Calculated properties

DFT (r2SCAN) gives Co6HfTaTiSi6 (Fmm2, #42) (at 15 GPa) a calculated band gap of 0.00 eV.

DFT-PBEsol predicts that TaMo2B2 (P4/mbm) (+1.6% biaxial strain in the (001) plane) has a calculated band gap of 0.00 eV.

vdW-DF2 predicts that Ca2MgNi4Al3 (P-4m2, #115) (-0.8% uniaxial strain along [001]) has a calculated band gap of 0.00 eV.

B3LYP gives Hf2Sn3S4Se6 (P3m1, #156) (-1.5% biaxial strain in the (0001) plane) a calculated band gap of 1.39 eV.

DFT-PBEsol predicts that Al2NP (R3m, #160) (at 8 GPa) has a calculated band gap of 0.00 eV.

ωB97X gives HSbTe2 (C2/m, #12) a calculated band gap of 4.77 eV.

r2SCAN+D3(BJ) predicts that C6H4S4 (P21/c, #14) (at 1.5 GPa) has a calculated band gap of 1.23 eV.

GLLB-SC predicts that Mg4ZnSSe4 (P1, #1) has a calculated band gap of 4.58 eV.

GLLB-SC gives CsPbCl3 (Pm-3m, #221) (on the lattice of CsPbBr3) a calculated band gap of 4.41 eV.

HISS+SOC predicts that Cd2SSe (R3m) has a calculated band gap of 0.92 eV.

hybrid DFT (HSE06) gives CoAgSb6 (R-3) a calculated band gap of 0.00 eV.

hybrid DFT (HSE06) gives rock-salt GaN (Fm-3m) a calculated band gap of 1.94 eV. Measurements on GaN (wurtzite, P63mc) find a band gap of 3.42 eV.

hybrid DFT (HSE06) gives Pb3ZrTi2O9 (P4/mmm, #123) (at 3 GPa) a calculated band gap of 2.75 eV.

DFT (r2SCAN) predicts that In3Cu2Co2Sb3 (P3m1) has a calculated band gap of 0.00 eV.

DFT-PBEsol gives SrLi2S2 (I41/amd, #141) a calculated band gap of 2.89 eV.

PBEsol+DMFT gives Mn3GeTe4 (I-42m, #121) (on the lattice of Cu3GeTe4) a calculated band gap of 0.34 eV.

r2SCAN+rVV10 predicts that Ge3SSe2Te3 (P3m1) has a calculated band gap of 0.00 eV.

TASK gives Mg3HgZnS5 (R3m, #160) a calculated band gap of 2.39 eV.

HSEsol predicts that Pt5Cu (P-62m, #189) has a calculated band gap of 0.00 eV.

DFT (r2SCAN) predicts that ZnTiF6 (Fm-3m, #225) (at 16 GPa) has a calculated band gap of 4.32 eV.

hybrid DFT (HSE06) gives beta-BiI a calculated band gap of 1.19 eV. Experiment gives BiI (C2/m) a band gap of 0.12 eV (at 316 K, by angle-resolved photoemission, on a single crystal).

DFT-PBEsol gives InPd2SnBi (C2/m, #12) a calculated band gap of 0.00 eV.

HSE12 gives MnRhCoSi (F-43m) (-1% biaxial strain in the (001) plane) a calculated band gap of 0.00 eV.

TM gives LaInS2 (R-3m, #166) (at 1 GPa) a calculated band gap of 1.24 eV.

optPBE-vdW gives BaLa2O2 (I4/mmm, #139) (+3% biaxial strain in the (110) plane) a calculated band gap of 0.00 eV.

SCAN gives AgCu3Al3 (R3m) a calculated band gap of 0.00 eV.

hybrid DFT (HSE06) gives Zr3ReAl3Si2 (P-62m, #189) (+3% uniaxial strain along [0001], other dimensions held) a calculated band gap of 0.00 eV.

LAK predicts that Sr2Pt4Ga3Al (P-4m2, #115) (+2% uniaxial strain along [001]) has a calculated band gap of 0.00 eV.

HISS predicts that UNi4Al (F-43m, #216) has a calculated band gap of 0.00 eV.

BEEF-vdW predicts that Te3As4 (R-3m, #166) has a calculated band gap of 0.00 eV.

r2SCAN+D3(BJ) predicts that CF2OS (P21/c, #14) (-0.75% biaxial strain in the (010) plane) has a calculated band gap of 3.63 eV.

DFT-PBEsol gives Y4Zn3In (R-3m, #166) (+2% biaxial strain in the (11-20) plane) a calculated band gap of 0.00 eV.